First-principles data

compound	space group	case	measured	theory	result
face-centered cubic tungsten	-	-	-	GW (G0W0@PBEsol)	density of states N(E) averaged over approximately E_F ± 0.2 eV 1.289 states/eV per atom; mean Fermi speed 4.624 10⁵ m/s
Ta5Cr3	P4/mmm	-	-	DFT-r2SCAN	density of states N(E) averaged over approximately E_F ± 0.2 eV 1.145 states/eV per atom
chalcopyrite CuInS2	I-42d	at 3 GPa	CuInS2 (I-42d) at ambient pressure: volume = 21.22 Å³/atom (diffraction)	DFT-PBEsol	mean atomic volume 20 Å^3/atom
Au2As2SeS	Pc	-	-	rev-vdW-DF2	E_f -0.1 eV/atom